orthorhombic Cd2Al (Immm)
functional: PBEsol
cell parameter a: 2.950 Å
lattice constant b: 4.229 Å
lattice parameter c: 9.554 Å
crystal density: 7.017 g/cc
mean distance to the closest neighbouring atom: 2.950 Å

tetragonal WSb2 (I4/mcm)
functional: PBEsol
D(E) averaged from about 0.2 eV below to about 0.2 eV above E_F: 0.659 states/eV per atom

monoclinic ordered MgGe0.5Si0.5O3 (Cc)
functional: PBEsol
conduction-band effective mass: 0.41 m_e

tetragonal Sc2RePt3Si4 (P-4m2)
functional: MACE-MPA-0 (machine-learned potential)
V/N: 16 Å³/atom

tetragonal AgCu2BiSe4 (I-42m)
functional: r²SCAN
D(E) averaged from about 0.2 eV below to about 0.2 eV above E_F: 0.571 states/eV per atom
shear modulus (VRH average): 13.46 GPa
E_VRH: 37.51 GPa
elastic stiffness coefficient c11: 69.02 GPa
elastic stiffness coefficient c12: 53.05 GPa
elastic stiffness coefficient c13: 52.86 GPa

cubic CsNa2Bi (Fm-3m), at the lattice parameters of CsNa2Sb
functional: PBEsol
ν_H: 0.257
v_L (polycrystal): 2.738 km/s
transverse acoustic velocity v_T in polycrystalline form: 1.566 km/s
Debye temperature from elastic constants: 163.4 K

triclinic C4H6N2O4 (P-1)
functional: PET-MAD-S 1.6+D3(BJ) (machine-learned potential)
V/N: 9 Å³/atom
measured: volume = 9.08 Å³/atom (150 K, diffraction)

orthorhombic YPdMn (Pmma)
functional: PET-OMat-S (machine-learned potential)
remark: not the ground state; doubtful: it relaxed to a cell whose proportions differ from the given one's by over 8%
E_f: -0.3 eV per atom

tetragonal Ti3Fe4Sn (P4/mmm), at the lattice parameters of Ti3Fe4Ga
functional: HSE06
computed E_g: 0.0 eV

monoclinic CuNCO (P2_1/m), under biaxial strain of +1.5% in the (001) plane, other dimensions fixed
functional: HSE06+D3
computed E_g: 4.5 eV

monoclinic ordered Ge3Sn0.5Si1.5C3 (Pm), biaxial ε_∥ = +2%, (001) plane
functional: PET-OMat-S (machine-learned potential)
V/N: 15 Å³/atom

cubic MgTaPt2 (Fm-3m)
functional: HSE06
V/N: 16 Å³/atom

rhombohedral InGaZnO4 (IGZO) (R3m), biaxial ε_∥ = -1.5%, (11-20) plane
functional: PBEsol
V/N: 12 Å³/atom

tetragonal Ni4AgAl5 (P4/mmm)
functional: r²SCAN
cell parameter a: 2.879 Å
lattice parameter c: 15.18 Å
crystal density: 6.302 g/cc
mean distance to the closest neighbouring atom: 2.505 Å

rhombohedral ordered SnHgS1.5Te0.5 (R3m)
functional: PBEsol
E_f: -0.1 eV per atom

Mg2AgGaTe3Se (Cc)
functional: AM05
computed E_g: 0.4 eV

orthorhombic PtCo5Al6 (Cmmm)
functional: PBEsol+DMFT
largest screened d-shell local moment in the paramagnetic phase: 0.318 μ_B
max. instantaneous d moment: 1.353 μ_B
quasiparticle mass renormalisation: 1.593

hexagonal LaCu2Ga (P6_3/mmc)
functional: PBEsol
E_f: -0.3 eV per atom

tetragonal Pb4HgTe5 (I4/mmm)
functional: PET-MAD-S 1.6 (machine-learned potential)
remark: without LO-TO splitting
highest phonon wavenumber at q = 0 (without LO–TO splitting): 114 cm^-1

monoclinic ordered GaSe0.75S0.25 (Cm), +0.75% [010]/[100] shear strain
functional: r2SCAN+D3(BJ)
computed E_g: 1.6 eV

tetragonal CuInSnTe4 (I-4)
functional: HSE06
remark: doubtful
conduction-band effective mass: 0.13 m_e

monoclinic V2Au (C2/m)
functional: r2SCAN-L
D(E) averaged from about 0.2 eV below to about 0.2 eV above E_F: 0.991 states/eV per atom

tetragonal Cs2PdHgBr6 (I4/mmm), uniaxial [100] strain of -3%
functional: DD-PBE0
computed smallest valence-to-conduction band gap at the same k-point: 2.466 eV

trigonal La2Pd6In (P-3m1)
functional: r²SCAN
V/N: 20 Å³/atom

Ti5WCu4 (P4/mmm)
functional: r²SCAN
remark: doubtful: it includes the strain energy of another functional's geometry
E_f: -0.1 eV per atom

Sc5IrIn4 (P4/mmm), +0.5% biaxial strain in the (001) plane
functional: SCAN+rVV10
589 nm reflectivity: 51.48 %
n(589 nm): 3.360
589 nm extinction coefficient: 2.948
n(193 nm): 0.813
193 nm extinction coefficient: 2.318

orthorhombic PbSi7C2 (Imm2)
functional: PBEsol
V/N: 16 Å³/atom

tetragonal Ag4In3SbO4S4 (I4mm)
functional: vdW-DF-cx
D(E) averaged from about 0.4 eV below to about 0.4 eV above E_F: 0.282 states/eV per atom

monoclinic SrBi2O4 (C2/m), under 2 GPa
functional: rev-vdW-DF2
V/N: 17 Å³/atom

A-site-ordered perovskite YCr4Cu3O12
functional: optB88-vdW
remark: doubtful: it includes the strain energy of another functional's geometry
E_f: -2.0 eV per atom

tetragonal KGaPbS4 (I-4), at the lattice parameters of KGaSnS4
functional: HSE06
computed E_g: 2.9 eV

CdZn3S4 (I-42m)
functional: HSE06
computed smallest valence-to-conduction band gap at the same k-point: 2.899 eV
measured: Cd0.25Zn0.75S (alloy, P63mc): band gap = 3.2 eV (film, optical absorption)